- C7H8N4Te [P21, No. 4]: HSE06+D3 volume 11 Å³ per atom
- Li2MgS4Si [I-42m, No. 121]: MACE-MPA-0 (machine-learned potential) volume 20 Å³ per atom
- Al4CoIr2Ni [P4mm, No. 99]: PET-OMat-S (machine-learned potential) volume 13 Å³ per atom
- CuAl2-type iron distannide, -1.6% (001) biaxial strain: r2SCAN+rVV10 (remark: doubtful) volume 19 Å³ per atom [experiment: unstrained FeSn2 (I4/mcm): volume 18.92 Å³/atom (295 K, diffraction)]